Simulation summary

With GGA-PBEsol, we obtain for HgMg3S2Te2 (space group R3m) (remark: without LO-TO splitting) a maximum zone-center phonon frequency (no LO-TO splitting) of 358 1/cm.

With r²SCAN, we obtain for HfTiSi₂S₈ (space group I4̄m2, #119) (-0.75% strain applied along the [100] axis) (remark: without LO-TO splitting) a maximum zone-center phonon frequency (no LO-TO splitting) of 605 1/cm.

With HSE, we obtain for chalcopyrite AgInTe₂ (-2.4% (100) biaxial strain) (remark: without LO-TO splitting) a maximum zone-center phonon frequency (no LO-TO splitting) of 172 1/cm. In experiments on unstrained AgInTe2 (I-42d), the highest zone-centre phonon is 168 cm⁻¹ (far-infrared reflectivity).

Calculations on Cd₂STe (space group I4̄2d, #122) with GGA-PBEsol (remark: without LO-TO splitting) yield a maximum zone-center phonon frequency (no LO-TO splitting) of 269 1/cm.

Calculations on PtPb2 (space group Fm-3m) with optB86b-vdW (remark: without LO-TO splitting) yield a maximum zone-center phonon frequency (no LO-TO splitting) of 101 1/cm.

With GGA-PBEsol, we obtain for Ge₃Si₇ (space group R3m, #160) (remark: without LO-TO splitting) a maximum zone-center phonon frequency (no LO-TO splitting) of 490 1/cm. As measured, Ge3Si7 (alloy, Fd-3m) has a highest zone-centre phonon of 499 cm⁻¹ (film, Raman).

Calculations on PbSn (space group R3̄m, #166) (-3% strain along [11̄00], no Poisson relaxation) with GGA-PBEsol (remark: without LO-TO splitting) yield a maximum zone-center phonon frequency (no LO-TO splitting) of 166 1/cm.

With rigid-ion Morse (force field), we obtain for K2NiF4-type Ba₂ZrO₄ (-3% (001) biaxial strain) (remark: without LO-TO splitting) a maximum zone-center phonon frequency (no LO-TO splitting) of 1039 1/cm.